DFT (r2SCAN) gives Zn4Sn2SiGeN8 (space group P1) a CBM effective mass of 0.16 m_0.

MACE-MPA-0 (machine-learned potential) predicts that CuGeIn2O6 (space group P-6m2, no. 187) has a shear modulus (VRH average) of 36.62 GPa, a Young's modulus (Voigt–Reuss–Hill average) of 101.5 GPa, a c11 of 189.1 GPa, a c12 of 149.4 GPa, a c13 of 123.6 GPa and a c33 of 168.3 GPa.

WC predicts that TeZn (-1% (001) biaxial strain) has a computed band gap of 1.22 eV. Experimentally, unstrained TeZn (zinc blende, F-43m) has a band gap of 2.25 eV.

DFT-LDA gives a nanosheet of Bi2GeSe2Te2 (remark: doubtful) a conduction band minimum below the vacuum level of 4.22 eV.

DFT (PBE) gives B2MnV2 (space group Pnnm, no. 58) a maximum site-projected spin moment of 0.000 μ_B.

PET-OMat-S+D3(BJ) (machine-learned potential) gives BaNCSCl (space group P21/m) (+1.5% uniaxial strain along [010]) an atomic volume of 23.3 Å³/atom. In the lab, unstrained BaNCSCl (P21/m) shows a volume of 23.32 Å³/atom (diffraction).

DFT (r2SCAN) gives KHgCl3 (space group Pm-3m) a unit cell dimension a of 5.275 Å, a ρ_calc of 3.914 g cm⁻³, an average nearest-neighbour interatomic distance of 2.856 Å, a minimum distance from Cl to its nearest neighbors of 2.638 Å and a longest Cl–neighbour distance in the first coordination sphere of 2.638 Å.

DFT (PBEsol) predicts that 4H-SiC (space group P63mc) (-2.4% biaxial strain in the (0001) plane) (remark: without LO-TO splitting) has a highest-frequency Γ mode without LO–TO splitting of 932 cm⁻¹. Experiment gives unstrained SiC (3-layer polytype, F-43m) a highest zone-centre phonon of 795 cm⁻¹ (Raman).

MACE-MPA-0 (machine-learned potential) predicts that a sheet of GeSSe has a lowest zone-center optical phonon frequency (negative if imaginary) of 123.1 cm⁻¹.

DFT (PBE) gives FeMnNi2 (space group P4mm, no. 99) a ΔEf of 0.04 eV/atom.

DFT (PBE) gives VNbO4 (space group Pmma) (+3% uniaxial strain along [010]) a magnetic moment of 0.27 μ_B/atom.

DFT (PBE) gives Al7CoTi4 (space group Pmmm, no. 47) (remark: not the ground state) a ΔEf of -0.41 eV/atom.

DFT (PBE) predicts that ZrTiSi4 (space group Amm2) (+0.5% uniaxial strain along [010]) has a N(EF) of 0.208 states/eV per atom, an energy difference ΔE with respect to the unstrained lattice of 0.216 meV atom⁻¹ and an applied uniaxial stress (σ > 0 for tension) of 0.987 GPa.

EAM (force field) predicts that Cu3Pt (space group Pm-3m, no. 221) (remark: without LO-TO splitting) has a highest-frequency Γ mode without LO–TO splitting of 272 cm⁻¹.

DFT (r2SCAN) gives a nanosheet of ordered W0.5Mo0.5Se2 a conduction band minimum below the vacuum level of 3.89 eV.

TPSS predicts that ReS2Te2V (space group P-6m2, no. 187) has a N(E) within ~0.2 eV of EF of 0.526 states/eV per atom.

DFT-LDA gives Si (space group Pm-3m) an atomic volume of 15.7 Å³/atom. As measured, Si (Fd-3m) has a volume of 20.02 Å³/atom (diffraction).

EAM (force field) gives TiW (space group Cmmm, no. 65) (-3% (001) biaxial strain, out-of-plane dimension fixed) (remark: without LO-TO splitting) a highest-frequency Γ mode without LO–TO splitting of 308 cm⁻¹.

SevenNet-l3i5 (machine-learned potential) gives ThCN (space group C2/m) (+2% biaxial strain in the (100) plane) an atomic volume of 17.3 Å³/atom.

DFT (PBEsol) gives AuGa (space group Cmmm, no. 65) (remark: doubtful: it relaxed to a cell whose proportions differ from the given one's by over 8%) an atomic volume of 17.5 Å³/atom. When AuGa (Pnma) is measured, the volume is 17.14 Å³/atom (diffraction).

DFT (PBE) gives FeO (space group Fm-3m) (started as I4/mmm) a magnetic moment of 2.00 μ_B/atom.

DFT (PBE) gives TbAu2In (space group Fm-3m) a N(E) within ~0.2 eV of EF of 1.645 states/eV per atom, an average band velocity magnitude at EF of 2.435 10⁵ m/s, a spin polarization near the Fermi level of -70.72 % and a maximum site-projected spin moment of 5.695 μ_B.

Stillinger-Weber (force field) gives CdSSeZn (space group P3m1, no. 156) (+1.5% (0001) biaxial strain) an energy difference ΔE with respect to the unstrained lattice of 4.546 meV atom⁻¹ and a mean in-plane stress σ∥ (positive = tensile) of 2.035 GPa.

DFT (PBE) gives MgZnSi2N4 (space group Pc) (-1% biaxial strain in the (001) plane) a longest Zn–neighbour distance in the first coordination sphere of 2.095 Å and an out-of-plane strain normal to (001) of 0.773 %.

DFT (r2SCAN) predicts that As7Ga3In4 (space group R3m, no. 160) (-1% (0001) biaxial strain) has an atomic volume of 25.6 Å³/atom.

DFT (PBEsol) predicts that Sr2HfZrO6 (space group P4/mmm) has an atomic volume of 13.9 Å³/atom.

revPBE predicts that BaBiNaO6Sn (space group F-43m, no. 216) (remark: doubtful: it includes the strain energy of another functional's geometry) has a ΔEf of -1.41 eV/atom.

revPBE predicts that Al6GaP7 (space group R3m, no. 160) (ε_[1-100] = +2%, uniaxial) has an energy difference ΔE with respect to the unstrained lattice of 3.345 meV atom⁻¹ and an applied uniaxial stress (σ > 0 for tension) of 2.495 GPa.

DFT (PBE) predicts that LiNaTe (space group P4/nmm, no. 129) has a c33 of 39.92 GPa, a c44 of 14.33 GPa, a polycrystalline Poisson's ratio ν (Hill average) of 0.248, a polycrystalline longitudinal sound velocity of 3.523 km s⁻¹, a S-wave velocity of the polycrystalline material of 2.039 km s⁻¹ and a Debye temperature from elastic constants of 229.4 K.

PET-MAD-S 1.6 (machine-learned potential) gives As3GaIn2 (space group P3m1, no. 156) an atomic volume of 26.6 Å³/atom.

SevenNet-0 (machine-learned potential) gives GeSc2Te4 (space group R3m) (remark: doubtful: it includes the strain energy of another functional's geometry) a ΔEf of -0.91 eV/atom.

PBE+D4 predicts that Al4As2NP (space group I-4, no. 82) has a ΔEf of -0.64 eV/atom.